| Crystal | Symmetry | Case | Method | Remark | Result | lab value |
|---|---|---|---|---|---|---|
| In₂GaAl₃As₆ | P31m, trigonal | point defect Al_As⁰ (next to 1 Al, 1 Ga and 2 In), 36 atoms per supercell | HSE06 hybrid DFT | - | calculated widest gap near the Fermi level 0.765 eV; calculated gap between filled and empty levels 0.000 eV | - |
| NbSe₂ICl | P-1, triclinic | - | HSE06+D3(BJ) | - | calculated widest gap near the Fermi level 1.796 eV; calculated gap between filled and empty levels 1.796 eV | - |
| CdIn2O4 | I41/amd | Ti substituting for Cd, 1 in 4 | GAM | - | calculated widest gap near the Fermi level 1.077 eV; calculated gap between filled and empty levels 0.000 eV | - |
| Ba₆ZrS₈ | Fm-3m, cubic | - | HSE06 hybrid DFT | - | calculated widest gap near the Fermi level 3.192 eV; calculated gap between filled and empty levels 3.192 eV | - |
| Cs₂MoF₅ | P4/mmm, tetragonal | point defect Vac_F⁰ (6-fold site), 32 atoms per supercell | Hartree-Fock | doubtful | calculated widest gap near the Fermi level 11.46 eV | - |
| RbKAu₂S₂ | Amm2, orthorhombic | - | M11 | - | calculated widest gap near the Fermi level 7.472 eV; calculated gap between filled and empty levels 7.472 eV | - |
| GaAl₂N₃ | C2/m, monoclinic | point defect Ga_Al⁰ (site 1 of 2), 48 atoms per supercell | r2SCAN meta-GGA | doubtful: the cell isn't fully relaxed | calculated widest gap near the Fermi level 3.263 eV; calculated gap between filled and empty levels 3.263 eV | GaAl2N3 (alloy, P63mc): band gap 4.87 eV (film, optical transmittance and reflectance) |
| Sb₆STe₈ | Cm, monoclinic | point defect Vac_Te⁰ (site 1 of 5), 30 atoms per supercell | DFT-LDA | - | calculated widest gap near the Fermi level 0.202 eV; calculated gap between filled and empty levels 0.202 eV | - |
| NaAuI4O12 | P1 | titanium dopant on an iodine site (site 2 of 4), 1 in every 8 substituted | DD-RSH-CAM | - | calculated widest gap near the Fermi level 3.432 eV; calculated gap between filled and empty levels 3.432 eV; net spin moment of the cell 1 μB; largest spin moment on one atom 0.332 μB | undoped NaAuI4O12 (P1): band gap 2.6 eV |
| double perovskite Sr₂AlTaO₆ | Fm-3m, cubic | point defect Sc_Ta, substitution level 1/4 | r2SCAN meta-GGA | - | calculated widest gap near the Fermi level 3.982 eV; calculated gap between filled and empty levels 0.000 eV | - |
| TlSnGaF6 | P3 | Sb substituting for Sn, 1 in 6 | r2SCAN+rVV10 | - | calculated widest gap near the Fermi level 3.275 eV; calculated gap between filled and empty levels 0.000 eV | - |
| Sn₃GeO₅ | P2₁, monoclinic | point defect Vac_O⁰ (site 4 of 5), 36 atoms per supercell | M08-HX | - | calculated widest gap near the Fermi level 4.292 eV; calculated gap between filled and empty levels 4.292 eV | - |
| In₂AlPSb₂ | P3m1, trigonal | point defect Ga_In (site 3 of 4), substitution level 1/16 | HSE06 hybrid DFT | - | calculated widest gap near the Fermi level 0.202 eV; calculated gap between filled and empty levels 0.202 eV | - |
| Hf₂ZrS₃Se₃ | P31m, trigonal | point defect Cuᵢ⁰, 27 atoms per supercell | HSE06+D3(BJ) | - | calculated widest gap near the Fermi level 1.267 eV; calculated gap between filled and empty levels 0.000 eV | - |
| KLa2TaO6 | R3 | Cs substituting for K, 1 in 4 | DD-r2SCANH | - | calculated widest gap near the Fermi level 6.128 eV; calculated gap between filled and empty levels 6.128 eV | - |
| SrMnTeO6 | P312 | - | r2SCAN0 | - | calculated widest gap near the Fermi level 5.136 eV; calculated gap between filled and empty levels 5.136 eV; largest spin moment on one atom 2.800 μB | - |